| Formula | Space group | Case | measured | Functional | Remark | Result |
|---|---|---|---|---|---|---|
| β-quartz GeO2 | - | - | - | DFT-PBE | - | average electron effective mass 0.38 m0 |
| rhombohedral NaBiS2 | #166 | +1.6% equibiaxial strain in (0001) | - | DFT-PBEsol | without LO-TO splitting | top zone-centre optical mode 246 cm-1 |
| tetragonal MgGd2Ge2 | #127 | - | volume = 22.77 Å³/atom (diffraction) | PBE+U | - | atomic volume 23 Å3/atom |
| tetragonal MgSnO2 | #99 | - | - | DFT (LDA) | doubtful: it includes the strain energy of another functional's geometry | heat of formation -2.0 eV atom⁻¹ |